First-principles data

According to DFT-HSE06, Na3LiTe2 [P-4m2, tetragonal] has a calculated Eg (direct) of 3.032 eV.

According to PBEsol+D3(BJ), KAgBr2 [P4/nmm, tetragonal] has an E_f of -1.15 eV atom⁻¹.

According to r²SCAN+D3(BJ), Ag2ZrCl6 [R-3] (+2% biaxial strain in the (0001) plane, other dimensions held) (remark: without LO-TO splitting) has a highest Γ-point phonon frequency of 323 cm-1.

According to DFT-PBEsol, Tl2HSBr [P4mm, tetragonal] (constrained to the Tl2HSI lattice) has a lowest optical-branch frequency at the BZ center (negative for an imaginary mode) of -122.8 cm-1, a mean clamped-ion dielectric constant of 5.963 and a directionally averaged long-wavelength refractive index of 2.442.

According to DFT-r2SCAN, BaSr [Fd-3m, cubic] has a lattice parameter a of 9.871 Å, a D_calc of 3.107 g/cc and an avg. NN distance rNN of 4.274 Å.

According to MACE-MPA-0 (machine-learned potential), W3TaSi2C6 [P3m1, trigonal] has an E_f of 0.20 eV atom⁻¹.

At the PET-OMat-S (machine-learned potential) level, RbCdP [P-6m2, hexagonal] shows an atomic volume of 31.3 A^3/atom.

At the MACE-MPA-0 (machine-learned potential) level, MgHg4Se2Te3 [R3m, rhombohedral] shows a VRH shear modulus G of 13.61 GPa, a VRH Young's modulus of 36.32 GPa, an elastic stiffness coefficient c11 of 60.84 GPa, an elastic stiffness coefficient c12 of 28.58 GPa, an elastic stiffness coefficient c13 of 21.98 GPa and an elastic stiffness coefficient c33 of 61.95 GPa.

According to DFT-PBEsol, TlMnF6 [R-3, rhombohedral] has a net magnetization of 0.38 μB/atom.

At the PET-OMat-S (machine-learned potential) level, CaCo2SiP [I4mm, tetragonal] shows an E_f of -0.77 eV atom⁻¹.

According to DFT-r2SCAN, wolframite-type NiMoO4 (uniaxial ε_[100] = +2.4%, ε⊥ = 0) (remark: not the ground state) has a highest spin magnetic moment among all atomic sites of 1.664 μB, a strain energy of 4.408 meV atom⁻¹ and a σ_uniaxial (tensile > 0) of 5.523 GPa. As measured, unstrained NiMoO4 (C2/m) has an ordered moment of 1.45 μB (for Ni, 1.5 K, neutron powder diffraction).

At the DFT-HSE06 level, Ba3FeBi2O9 [P-3m1, trigonal] shows an incompressibility of 135 GPa.

According to DD-PBE0, Sn2F3Cl [Cmcm, orthorhombic] has a calculated Eg (direct) of 4.936 eV.

At the PET-OMAD-S (machine-learned potential) level, HP3-SiS2 shows a Tr(κL)/3 at room temperature of 8.910 W/m·K, a lattice thermal conductivity perpendicular to the c axis at room temperature of 8.009 W/m·K, a c-axis lattice thermal conductivity at room temperature of 10.71 W/m·K and an average lattice thermal conductivity of the isotopically pure crystal at room temperature of 9.025 W/m·K.

At the DFT-r2SCAN level, Hg4Se2STe [Pm] shows an atomic volume of 30.1 A^3/atom.

According to GW (G₀W₀@r²SCAN), Zn8SeTe7 [P3m1, trigonal] (-2% (10-10) biaxial strain) has a calculated Eg (direct) of 1.807 eV.

According to DFT-PBEsol, Si7C [Amm2, orthorhombic] ([100], [001] shear strain component = +1.12%) has a lowest optical-branch frequency at the BZ center (negative for an imaginary mode) of 83.01 cm-1.

According to DFT-PBEsol, ScInAl2N4 [P-4m2] (at 7.5 GPa) has an atomic volume of 12.0 A^3/atom.

According to DFT-HSE06, LaCuPdAu [Pmmm, orthorhombic] (remark: doubtful: it includes the strain energy of another functional's geometry) has an E_f of -0.40 eV atom⁻¹.

According to optB86b-vdW, Pd5InSb [P4/mmm, tetragonal] has an E_f of -0.45 eV atom⁻¹.

According to DFT-r2SCAN, Ti5MoC3N3 [P3m1, trigonal] has an E_f of -1.31 eV atom⁻¹.

At the DFT-r2SCAN level, RbMgTlF4 [I4mm] (+2.4% biaxial strain in the (001) plane) shows a lattice parameter a of 4.127 Å, a c of 13.78 Å, a D_calc of 5.519 g/cc, an avg. NN distance rNN of 2.240 Å, a shortest Tl–neighbor distance in the first coordination shell of 2.854 Å and a strain component in the direction normal to (001) of -1.878 %.

According to DFT-PBEsol, Ba2MgTeO6 [Fm-3m] has a D_calc of 6.524 g/cc and a lattice parameter a of 8.103 Å.

According to DFT-PBEsol, Al4SbAs3 [P-43m, cubic] has a hole conductivity effective mass (directional harmonic mean) of 0.199 m0, a VRH shear modulus G of 36.15 GPa, a VRH Young's modulus of 91.81 GPa, a max. Γ phonon freq. (computed cell) of 381.7 cm-1, a ΔH_mix relative to AlAs (F-43m) and AlSb (F-43m) of 26.80 meV atom⁻¹ and a ν (Hill average) of 0.270.